- tetragonal TaZrCrRu in P4mm, tetragonal: DFT-LDA net spin moment 0.10 μ_B/atom
- monoclinic NiPtCu₂ in C2/m, monoclinic: HSE net spin moment 0.28 μ_B/atom
- cubic Mn₂CoSn in F-43m, cubic: r²SCAN net spin moment 2.25 μ_B/atom; vs observed: saturation moment per atom 0.745 μB (polycrystal, 5 K, SQUID)
- Pt8Ni2ZnHg in I4/mmm: GGA-PBEsol net spin moment 0.23 μ_B/atom
- orthorhombic RuCoAl in Cmcm, orthorhombic: DFT-LDA net spin moment 0.60 μ_B/atom
- cubic Pt₇Ni in Fm-3m, cubic: PBEsol+SOC (remark: doubtful) net spin moment 0.18 μ_B/atom
- rhombohedral NaRhF₆ in R-3, rhombohedral: r²SCAN net spin moment 0.25 μ_B/atom
- tetragonal Ba₂CuAuO₄ in P4/mmm, tetragonal, -3% biaxial strain in (100), no Poisson relaxation: HSE net spin moment 0.00 μ_B/atom
- triclinic AgMnInTe₃ in P1, triclinic, (100) in-plane biaxial strain of -3%: r²SCAN net spin moment 0.00 μ_B/atom
- rhombohedral PbOsF₆ in R-3, rhombohedral: GGA-PBEsol net spin moment 0.25 μ_B/atom
- cubic Eu₂FeH₆ in Fm-3m, cubic, (001) in-plane biaxial strain of -1%: HSE net spin moment 1.56 μ_B/atom
- SrRuTeO6 in P312, -2.4% uniaxial strain along [0001], other dimensions held: BEEF-vdW net spin moment 0.22 μ_B/atom
- monoclinic Sr₂MnCdO₂Se₂ in Cm, monoclinic: HSEsol net spin moment 0.00 μ_B/atom
- orthorhombic FeN₂ (iron dinitride) in Pnnm, orthorhombic: r²SCAN (remark: doubtful: it relaxed to a cell whose proportions differ from the given one's by over 8%) net spin moment 0.59 μ_B/atom
- hexagonal Y₂Co₂Te in P-6m2, hexagonal: r2SCAN+SOC net spin moment 0.47 μ_B/atom
- MnIr2Ga in Fm-3m: GGA-PBEsol net spin moment 1.01 μ_B/atom
- Mo3TeS8 in R-3m: r2SCAN+rVV10 net spin moment 0.33 μ_B/atom
- orthorhombic CaCrOS in Cmc2₁, orthorhombic: r²SCAN net spin moment 0.00 μ_B/atom
- cubic TiMn₂Ga in Fm-3m, cubic, (001) in-plane biaxial strain of -1.2%: r²SCAN (remark: doubtful) net spin moment 1.18 μ_B/atom
- tetragonal GdCo₂Ge₂ in I4/mmm, tetragonal: r²SCAN (remark: not the ground state) net spin moment 1.47 μ_B/atom
- 1T-VSe2 in P-3m1: r2SCAN+D3(BJ) net spin moment 0.36 μ_B/atom
- trigonal TaTi₄CN₄ in P3m1, trigonal: AM05 (remark: doubtful: the run may have ended in a false, metastable or unconverged electronic or spin state) net spin moment 0.04 μ_B/atom
- rhombohedral MgFeF₆ in R-3, rhombohedral, +2.4% biaxial strain in (0001), no Poisson relaxation: GGA-PBEsol (remark: doubtful: two programs disagree under PBEsol) net spin moment 0.50 μ_B/atom
- cubic CrFeCoGe in F-43m, cubic: OFR2 (remark: doubtful) net spin moment 0.74 μ_B/atom; vs observed: saturation moment per atom 0.75 μB (polycrystal, 5 K, M(H) in a PPMS)
- tetragonal MnFe₂Ni in P4/mmm, tetragonal, at 2.5 gigapascals: LDA+SOC net spin moment 1.57 μ_B/atom
- tetragonal Sr₂Au₂CoO₂S₂ in I4/mmm, tetragonal: vdW-DF net spin moment 0.26 μ_B/atom
- tetragonal Ba₂Cu₂CoO₂S₂ in I4/mmm, tetragonal, at 9 gigapascals: HSE net spin moment 0.30 μ_B/atom
- orthorhombic Ta₃W₆NbCo₂ in Immm, orthorhombic: GGA-PBEsol net spin moment 0.07 μ_B/atom
- tetragonal CoNiIn₂ in P4/mmm, tetragonal: GGA-PBEsol net spin moment 0.19 μ_B/atom
- trigonal Co₅Pd in P-3m1, trigonal, at 15 gigapascals: DFT-LDA net spin moment 1.38 μ_B/atom
- tetragonal ZrCo₂P₂ in I4/mmm, tetragonal: HSE net spin moment 0.32 μ_B/atom
- hexagonal Nd₂AuZnSi₂ in P-6m2, hexagonal, at 6 gigapascals: HSE03 (remark: doubtful: the run may have ended in a false, metastable or unconverged electronic or spin state) net spin moment 1.22 μ_B/atom